{"formula": "lanthanum antimonide", "sg": "No. 221", "case": "same cell size and shape as LaAs", "xc": "HSE12s", "calculated bandgap energy [eV]": 0.00, "measured": "unstrained LaSb (NaCl type, Fm-3m): band gap 0 eV (a metal, no gap)"}
{"formula": "C₂H₃AgClN", "sg": "No. 11", "case": "under an applied pressure of 1.5 GPa", "xc": "HSE06+D3", "calculated bandgap energy [eV]": 4.44}
{"formula": "ReLaK₂N₄", "sg": "No. 82", "xc": "HSEsol", "calculated bandgap energy [eV]": 2.85}
{"formula": "Sn₄Mo₃ReW₄", "sg": "No. 38", "case": "(100) plane strained biaxially by -0.75%", "xc": "hybrid DFT (HSE06)", "calculated bandgap energy [eV]": 0.00}
{"formula": "Sc₂SbS", "sg": "No. 166", "xc": "DFT (LDA)", "calculated bandgap energy [eV]": 0.00}
{"formula": "CrZrSb", "sg": "No. 62", "case": "+1.6% uniaxial deformation along [010], cell otherwise fixed", "xc": "DFT (r2SCAN)", "calculated bandgap energy [eV]": 0.00}
{"formula": "CS2", "sg": "P42/mnm", "case": "at 2 GPa", "xc": "HISS", "calculated bandgap energy [eV]": 3.67}
{"formula": "kesterite SnCdAg₂Se₄", "xc": "SCAN+rVV10", "calculated bandgap energy [eV]": 0.17}
{"formula": "Hg₄P₆N₁₂O", "sg": "No. 217", "xc": "SCAN", "calculated bandgap energy [eV]": 1.23}
{"formula": "NiCoFe₅", "sg": "No. 8", "case": "under biaxial strain of -4.5% in the (100) plane, other dimensions fixed", "xc": "GAM", "calculated bandgap energy [eV]": 0.00}
{"formula": "hexagonal Mn5Ge3", "sg": "P63/mcm", "case": "+2.4% biaxial strain in the (0001) plane", "xc": "DFT (r2SCAN)", "calculated bandgap energy [eV]": 0.00, "measured": "unstrained Mn5Ge3 (P63/mcm): band gap 0 eV (metallic, no gap)"}
{"formula": "Rh₃CaGe₂", "sg": "No. 191", "case": "-3% uniaxial deformation along [0001], cell otherwise fixed", "xc": "HISS", "calculated bandgap energy [eV]": 0.00}
{"formula": "MgCu2SiSSe3", "sg": "Cm", "xc": "SCAN+rVV10", "calculated bandgap energy [eV]": 1.36}
{"formula": "MgHf2N", "sg": "C2/m", "xc": "r²SCAN+rVV10", "calculated bandgap energy [eV]": 0.00}
{"formula": "ordered Cd₀.₂₅Zn₀.₇₅Se₀.₅Te₀.₅", "sg": "No. 160", "xc": "mBEEF", "calculated bandgap energy [eV]": 0.00}
{"formula": "TaSi₃C₂Ge₂", "sg": "No. 115", "xc": "MS2", "calculated bandgap energy [eV]": 0.00}
{"formula": "Ga₂Sr₆O", "sg": "No. 225", "xc": "hybrid DFT (HSE06)", "calculated bandgap energy [eV]": 0.00}
{"formula": "InPd₅", "sg": "No. 12", "xc": "DFT (r2SCAN)", "calculated bandgap energy [eV]": 0.00}
{"formula": "V₂MgO₅", "sg": "No. 63", "xc": "DFT-PBEsol", "calculated bandgap energy [eV]": 0.00}
{"formula": "C₃H₉ClSi", "sg": "No. 11", "case": "under an applied pressure of 1 GPa", "xc": "DFT (LDA)", "calculated bandgap energy [eV]": 5.71}
{"formula": "In₂Sr₆O", "sg": "No. 225", "case": "-1% [111] uniaxial strain", "xc": "DFT (LDA)", "calculated bandgap energy [eV]": 0.00}
{"formula": "tin dioxide", "sg": "No. 4", "xc": "hybrid DFT (HSE06)", "calculated bandgap energy [eV]": 3.69, "measured": "SnO2 (rutile, P42/mnm): band gap 3.62 eV (298 K)"}
{"formula": "Ag₄NiMgSi₂S₈", "sg": "No. 38", "xc": "DFT (r2SCAN)", "calculated bandgap energy [eV]": 0.00}
{"formula": "VTaHf₂Ge₂", "sg": "No. 71", "xc": "MN15-L", "calculated bandgap energy [eV]": 0.00}
{"formula": "ordered Sc₀.₂₅In₀.₅Al₀.₂₅N", "sg": "No. 123", "xc": "r²SCAN0", "calculated bandgap energy [eV]": 2.89}
{"formula": "La₅SeP₄", "sg": "No. 166", "xc": "GAM", "calculated bandgap energy [eV]": 0.00}
{"formula": "carbon diselenide", "sg": "No. 136", "case": "sheared by +2.25% between the [110] and [001] axes", "xc": "rVV10", "calculated bandgap energy [eV]": 1.92}
{"formula": "C40 TiSi2", "sg": "P6222", "case": "+1.5% uniaxial strain along [1-100], other dimensions held", "xc": "hybrid DFT (HSE06)", "calculated bandgap energy [eV]": 0.00, "measured": "unstrained TiSi2 (Fddd): band gap 0 eV (a metal, no gap)"}
{"formula": "La2C2As4ClF", "sg": "Pm", "xc": "DFT-PBEsol", "remark": "doubtful: the gap is so narrow that the bands may be crossed or inverted", "calculated bandgap energy [eV]": 0.09}
{"formula": "antiferrodistortive STO", "xc": "hybrid DFT (HSE06)", "calculated bandgap energy [eV]": 3.36, "measured": "band gap 3.26 eV (perovskite, single crystal, 3 K, optical absorption)"}
{"formula": "SnPt₂Y", "sg": "No. 194", "case": "+3% [11̄00] uniaxial strain", "xc": "DFT-PBEsol", "calculated bandgap energy [eV]": 0.00}
{"formula": "HgAuCsTe₂", "sg": "No. 67", "xc": "GW (G₀W₀@HSE06)", "calculated bandgap energy [eV]": 1.78}